Q: What does HSE12s give for LiGaGe [F-43m]?
A: The calculated lowest direct bandgap is 0.798 eV.

Task: estimate the HLE16 result for Rb<sub>3</sub>YI<sub>6</sub> [R-3].
Answer: calculated lowest direct bandgap 3.784 eV

Q: What does optB88-vdW give for RbPtO<sub>6</sub>Cl [P312] (+1% [0001] uniaxial strain, lateral dimensions fixed)?
A: The calculated lowest direct bandgap is 0.966 eV.

Q: What does HSE give for LaPdSb [F-43m]?
A: The calculated lowest direct bandgap is 1.340 eV and the hole eff. mass (directional harmonic avg.) is 0.166 m_0.

Q: What does HSE give for ordered Cs<sub>0.5</sub>Rb<sub>0.5</sub>MgAs [P4mm] (lattice fixed to that of CsRbMg<sub>2</sub>P<sub>2</sub>)?
A: The calculated lowest direct bandgap is 2.150 eV.

As measured, unstrained Sr2GeSe4 (Ama2) has a band gap of 2.0 eV (optical).
Task: estimate the HSE result for γ-Sr<sub>2</sub>GeSe<sub>4</sub> (ε<sub>biax</sub> = -1.5% in the (001) plane).
Answer: calculated lowest direct bandgap 2.646 eV

Task: estimate the sX-LDA result for ordered Cd<sub>0.25</sub>Mg<sub>0.75</sub>S<sub>0.75</sub>Se<sub>0.25</sub> [R3m].
Answer: calculated lowest direct bandgap 2.759 eV

Q: What does HSE give for NaICl<sub>2</sub> [C2/c] (+2% (001) biaxial strain, out-of-plane dimension fixed)?
A: The calculated lowest direct bandgap is 2.727 eV, the ΔE vs. the undeformed cell is 2.091 meV/atom and the avg. in-plane stress (+ = tension) is 0.492 GPa.

When unstrained ZnO (P63mc) is measured, the band gap is 3.4 eV.
Q: What does GGA-PBEsol give for rock-salt ZnO [Fm-3m] (+1.5% [001] uniaxial strain, lateral dimensions fixed)?
A: The calculated lowest direct bandgap is 2.045 eV.

Q: What does HSE give for CdZn3S3Te [P3m1] (-1.5% uniaxial strain along [1-100])?
A: The calculated lowest direct bandgap is 1.016 eV, the ΔE vs. the undeformed cell is 1.168 meV/atom and the σ<sub>uniaxial</sub> (tensile > 0) is -1.053 GPa.

Q: What does r2SCAN+SOC give for KTlI<sub>2</sub> [R3m] (uniaxial strain ε = +4.5% along [11-20])?
A: The calculated lowest direct bandgap is 2.920 eV.

Q: What does HSE give for In<sub>2</sub>Al<sub>5</sub>As<sub>4</sub>P<sub>3</sub> [R3m] (ε<sub>biax</sub> = +1% in the (0001) plane)?
A: The calculated lowest direct bandgap is 1.918 eV.

Q: What does evGW0@r2SCAN give for Mg6GeO8 [Fm-3m]?
A: The calculated lowest direct bandgap is 7.440 eV.

Task: estimate the AM05 result for ScGaIn<sub>2</sub>S<sub>6</sub> [Pm].
Answer: calculated lowest direct bandgap 1.475 eV

Q: What does HSE give for Mg<sub>3</sub>Hg<sub>2</sub>ZnTe<sub>6</sub> [P3m1]?
A: The calculated lowest direct bandgap is 1.002 eV.

Task: estimate the B3PW91 result for BaAg2TiF8 [P2/m] (-1.5% biaxial strain in the (100) plane).
Answer: calculated lowest direct bandgap 3.837 eV